Computed values

| Formula | Space group | lab value | Theory | Remark | Result |
|---|---|---|---|---|---|
| Sc3MgNi2Si4 | Cm | - | r²SCAN | - | largest atomic magnetic moment 0.07 μ_B; magnetic polarization J 0.02 T; magnitude of the spin polarization at the Fermi level 26 %; min(E_non-FM) − E_FM 1 meV per magnetic atom |
| BaLaMn2O6 | P4/mmm | saturation moment per atom = 0.6 μB (A-site ordered perovskite, tetragonal, in 5 T field, magnetization) | r²SCAN | - | largest atomic magnetic moment 2.99 μ_B; magnetic polarization J 0.69 T; magnitude of the spin polarization at the Fermi level 100 %; min(E_non-FM) − E_FM 21 meV per magnetic atom |
| GdCr2Si2 | I4/mmm | - | r²SCAN | - | largest atomic magnetic moment 7.08 μ_B; magnitude of the spin polarization at the Fermi level 24 %; min(E_non-FM) − E_FM -229 meV per magnetic atom |
| TiTaMoO6 | P-31m | - | r²SCAN+U | - | largest atomic magnetic moment 1.72 μ_B; magnetic polarization J 0.35 T |
| Gd4W4Os11 | R-3m | - | r²SCAN | - | largest atomic magnetic moment 7.10 μ_B; magnetic polarization J 0.98 T; magnitude of the spin polarization at the Fermi level 2 %; min(E_non-FM) − E_FM 0.0 meV per magnetic atom |
| ZnFe5O8 | P222_1 | Zn0.5Fe2.5O4 (alloy, spinel, Fd-3m): saturation moment per atom = 0.829 μB | r²SCAN+U | - | largest atomic magnetic moment 3.97 μ_B; magnetic polarization J 0.31 T; min(E_non-FM) − E_FM -203 meV per magnetic atom |
| Ac2MnPtO6 | Fm-3m | - | r²SCAN+U | - | largest atomic magnetic moment 3.93 μ_B; magnetic polarization J 0.00 T; min(E_non-FM) − E_FM -60.5 meV per magnetic atom |
| hexagonal La2Ni7 | - | ordered moment = 0.08 μB (hexagonal Ce2Ni7 type, powder, for Ni, magnetization curves), saturation moment per atom = 0.08556 μB (in a saturating field, 4.2 K, magnetisation extrapolated from high field) | r²SCAN | the magnetic order is undecided | largest atomic magnetic moment 0.47 μ_B; magnetic polarization J 0.12 T; magnitude of the spin polarization at the Fermi level 39 %; min(E_non-FM) − E_FM 0.0 meV per magnetic atom |
| CuCo3Ru4O12 | Im-3 | - | PBE+U | - | largest atomic magnetic moment 2.17 μ_B; magnetic polarization J 0.00 T; magnitude of the spin polarization at the Fermi level 47 % |
| GdNi5 | F-43m | GdNi5 (P6/mmm): saturation moment per atom = 1.13 μB | r²SCAN | - | largest atomic magnetic moment 7.10 μ_B; magnetic polarization J 0.67 T; magnitude of the spin polarization at the Fermi level 83 %; min(E_non-FM) − E_FM -13 meV per magnetic atom |
| Fr7Fe2Cl11 | C2/m | - | r²SCAN+U+rVV10 | - | largest atomic magnetic moment 3.57 μ_B; magnetic polarization J 0.00 T; min(E_non-FM) − E_FM -1.2 meV per magnetic atom |
| AgUF6 | P42/m | - | PBEsol | - | largest atomic magnetic moment 0.85 μ_B; magnetic polarization J 0.00 T |
| NaLaVO4 | P2_1/c | - | r²SCAN+U | the magnetic order is undecided | largest atomic magnetic moment 0.70 μ_B; magnetic polarization J 0.12 T; min(E_non-FM) − E_FM 1 meV per magnetic atom |
| Hf2Fe2In | P4/mbm | - | r²SCAN | - | largest atomic magnetic moment 2.20 μ_B; magnetic polarization J 0.46 T; magnitude of the spin polarization at the Fermi level 10 %; min(E_non-FM) − E_FM 13 meV per magnetic atom |
| GdBiSb4 | P21/m | - | r²SCAN | - | largest atomic magnetic moment 7.12 μ_B; magnetic polarization J 0.00 T; magnitude of the spin polarization at the Fermi level 0.0 %; min(E_non-FM) − E_FM -12 meV per magnetic atom |
| Co2RuPd2 | I4/mmm | - | r²SCAN | - | largest atomic magnetic moment 2.12 μ_B; magnetic polarization J 0.00 T; magnitude of the spin polarization at the Fermi level 0.0 %; min(E_non-FM) − E_FM -20.7 meV per magnetic atom |
| Cs7Co5I21 | F-43m | - | r²SCAN+rVV10 | the magnetic order is undecided | largest atomic magnetic moment 2.50 μ_B; magnetic polarization J 0.03 T; min(E_non-FM) − E_FM 0.0 meV per magnetic atom |
| Fe2OCl4 | C2/c | - | r²SCAN+U+rVV10 | - | largest atomic magnetic moment 3.56 μ_B; magnetic polarization J 0.00 T; min(E_non-FM) − E_FM -196.6 meV per magnetic atom |
| MnFeAlB2 | Amm2 | - | PBE | - | largest atomic magnetic moment 1.36 μ_B; magnetic polarization J 0.00 T; magnitude of the spin polarization at the Fermi level 0.0 %; min(E_non-FM) − E_FM -12 meV per magnetic atom |
| Ba4ZrV3O12 | P4mm | - | r²SCAN | - | largest atomic magnetic moment 1.36 μ_B; magnetic polarization J 0.00 T; magnitude of the spin polarization at the Fermi level 0.0 %; min(E_non-FM) − E_FM -9 meV per magnetic atom |
| Eu(HF2)F | P4/nmm | - | r²SCAN | the magnetic order is undecided | largest atomic magnetic moment 6.80 μ_B; magnetic polarization J 1.18 T; min(E_non-FM) − E_FM 0.0 meV per magnetic atom |
| CsCuCl5 | C2/c | - | PBE | - | largest atomic magnetic moment 0.51 μ_B; magnetic polarization J 0.05 T; min(E_non-FM) − E_FM 0.0 meV per magnetic atom |
| Na2MnP | P4/nmm | - | r²SCAN | - | largest atomic magnetic moment 3.74 μ_B; magnetic polarization J 0.00 T; magnitude of the spin polarization at the Fermi level 0.0 %; min(E_non-FM) − E_FM -502 meV per magnetic atom |
| BaSrCrF6 | Pmmm | - | r²SCAN+U | - | largest atomic magnetic moment 2.89 μ_B; magnetic polarization J 0.00 T; min(E_non-FM) − E_FM -34 meV per magnetic atom |